Calculations on the (0001) surface plane of corundum-type O₃Ti₂ [R-3c, #167] (film thickness 9.3 Å) with PW91 yield a mean density of states in a window of roughly ±0.2 eV centred on EF of 1.046 states/eV per atom.

With PBE, we obtain for Mn₂Sb [P4/nmm, #129] (remark: not the ground state) a mean density of states in a window of roughly ±0.2 eV centred on EF of 0.905 states/eV per atom, a spin polarization near the Fermi level of -7.90 % and a highest spin moment of any atom of 2.845 μ_B. In experiments on it, the ordered moment is 3.87 μB (for Mn, the larger of two Mn sites' moments, by neutron diffraction).